First-principles data

| compound | symmetry | system | measured | method | V/N [A^3/atom] |
|---|---|---|---|---|---|
| Br2Cl2GaNa | Cmcm, no. 63 | - | - | r2SCAN+rVV10 | 27.8 |
| MgMnTe3V | P-6c2, no. 188 | - | - | r2SCAN meta-GGA | 24.7 |
| N2SnZr | R3m, no. 160 | - | - | r2SCAN meta-GGA | 16.6 |
| Cu2InS4V | P2, no. 3 | - | - | r2SCAN meta-GGA | 24.6 |
| B2S2Zr3 | P-6m2, no. 187 | - | - | r2SCAN meta-GGA | 14.4 |
| beta-MoB | Cmcm | - | MoB (I41/amd): volume = 10.23 Å³/atom (diffraction) | r2SCAN meta-GGA | 10.3 |
| MnHf2Te2 | I4/mmm | no spin | - | r2SCAN+rVV10 | 22.3 |
| Cs2NiO3 | P-1, no. 2 | - | - | r2SCAN+U | 21.7 |
| LiLaTl | P-62m | - | - | r2SCAN meta-GGA | 27.7 |
| RbOH·3H2O | Amm2, no. 38 | - | - | r2SCAN+rVV10 | 8.7 |
| scheelite O4ScV | - | - | O4ScV (I41/amd): volume = 11.72 Å³/atom (diffraction) | r2SCAN meta-GGA | 10.4 |
| Zn2CoO3 | Cmc21 | - | - | r2SCAN meta-GGA | 11.8 |
| BiLaOZn | P4/nmm, no. 129 | - | - | DFT (PBE) | 22.8 |
| BiFS | R-3m, no. 166 | - | - | r2SCAN+D4 | 21.9 |
| C2LuPt | Amm2, no. 38 | - | - | r2SCAN meta-GGA | 13.2 |
| Sn2Ti3V3 | R32, no. 155 | - | - | r2SCAN meta-GGA | 16.9 |
| Ba2Cl2NNa | P6_3/mmc, no. 194 | - | - | r2SCAN+rVV10 | 25.9 |
| RbS4Zr2 | P2_1/m, no. 11 | spin-paired calculation | - | r2SCAN+rVV10 | 26.6 |
| CCeMg8 | P4/nmm, no. 129 | - | - | r2SCAN meta-GGA | 21.7 |
| Bi2O5Se | Cmc2_1, no. 36 | - | Bi2O5Se (Aem2): volume = 15.91 Å³/atom (293 K, diffraction) | r2SCAN meta-GGA | 15.4 |
| BrGaO | Pca2_1, no. 29 | - | - | r2SCAN+rVV10 | 21.1 |
| BLuO3 | Pnma, no. 62 | - | BLuO3 (R-3c): volume = 11.31 Å³/atom (diffraction) | r2SCAN meta-GGA | 10.2 |
| BMg2O5Sc | P2/m, no. 10 | - | - | r2SCAN meta-GGA | 10.1 |
| Al3Sc2Si2 | C2/m, no. 12 | - | - | DFT (PBE) | 17.1 |